GW (G0W0@PBE) predicts that SnSSe [P-3m1, trigonal] (+0.5% (0001) biaxial strain) has a calculated VBM–CBM gap of 1.3 eV. As measured, SnSSe (alloy, P-3m1) has a band gap of 1.59 eV (nanostructure, diffuse reflectance).

GGA-PBE predicts that ZrHf3O8 [Pmm2, orthorhombic] has a calculated VBM–CBM gap of 4.5 eV.

HSEsol gives a two-dimensional crystal of Hf3S5Te a calculated VBM–CBM gap of 0.7 eV.

DFT-LDA predicts that TaMoS2Te2 [P-6m2, hexagonal] has a calculated VBM–CBM gap of 0.0 eV.

HSE06 hybrid DFT predicts that Zn3MgS4 [P3m1, trigonal] has a calculated VBM–CBM gap of 3.6 eV. As measured, Zn0.75Mg0.25S (alloy, P63mc) has a band gap of 3.95 eV (film, 300 K, optical transmission).

rev-vdW-DF2 predicts that MoWTe4 [P-6m2, hexagonal] (external pressure of 4 GPa) has a calculated VBM–CBM gap of 0.5 eV.

GGA-PBEsol predicts that CsCl-type CsI [Pm-3m] has a calculated VBM–CBM gap of 3.8 eV. Experiment gives it a band gap of 6.4 eV (B2 (CsCl type), at zero pressure).

HSE06 hybrid DFT predicts that a two-dimensional crystal of PbGeO2 has a calculated VBM–CBM gap of 3.2 eV.